Simulation summary

Calculations on Co3CuAl4 (space group P4/mmm) (+1.2% uniaxial strain along [100]) with r²SCAN yield an average volume per atom of 11.7 A^3/atom.
With r²SCAN, we obtain for TaNb2Ni2Al7 (space group Cm) (+1% biaxial strain in the (100) plane) an average volume per atom of 15.2 A^3/atom.
With r²SCAN, we obtain for B20 chromium monogermanide (space group P2_13) (spins parallel) (remark: doubtful) an average volume per atom of 13.9 A^3/atom.
Calculations on Cu3Au-type Pt3Sn (+1% uniaxial strain along [111]) with r²SCAN yield an average volume per atom of 16.4 A^3/atom. As measured, unstrained Pt3Sn (Pm-3m) has a volume of 16.00 Å³/atom (diffraction).